RbHfTiN3 (space group No. 63)
functional: r2SCAN
enthalpy of formation: -1.4 eV/atom

PrAsO4 (space group No. 88), (001) surface plane, sites: 1
functional: the study of adsorption in the RPA (on RPBE's orbitals and r2SCAN's structures)
RPA adsorption energy of H: 1.05 eV

pyrochlore Gd2Hf2O7
functional: an estimate of Ce³⁺'s light (PBEsol ΔSCF and a learned potential's force constants, scaled to measurement)
estimated Ce³⁺ 5d–4f photoluminescence (PL) energy: 3.39 eV

Ba5Cr5O14 (space group P-3m1), (01-11) surface
functional: r2SCAN
surface energy per unit area: 0.9 J/m^2

SrCu2GeSe4 (space group Ama2)
functional: HSE06
calculated band gap Eg: 1.7 eV

PrPd2Al (space group No. 62), (101) surface plane
functional: RPBE
DFT-RPBE adsorption energy E_ads of H: -0.36 eV

CaTi2SnO6 (space group Amm2)
functional: r2SCAN
STH level depth: 1.29 eV
self-trapping energy EST of a hole: 0.43 eV

Pd5Se8 (space group No. 216)
functional: r2SCAN
D_calc: 6.70 g/cm3
energy relative to competing phases: 45 meV atom⁻¹
cohesion energy: 3.43 eV/atom
density of states at the Fermi energy: 0.31 per eV per atom

Ca48Ge7SiO64 (space group No. 225)
functional: r2SCAN
D_calc: 3.49 g/cm3
energy relative to competing phases: 81 meV atom⁻¹
cohesion energy: 5.59 eV/atom

BaSr3 (space group No. 221)
functional: PBEsol
D_calc: 3.07 g/cm3
energy relative to competing phases: 7 meV atom⁻¹
density of states at the Fermi energy: 1.06 per eV per atom

Cs8Sm8TiGe7Se32 (space group P1)
functional: HSEsol
enthalpy of formation: -1.4 eV/atom

beta-NaFeO2-type LiInS2
functional: DD-r2SCANH with spin-orbit coupling
Eg^dir − Eg (DD-r2SCANH): 0.00 eV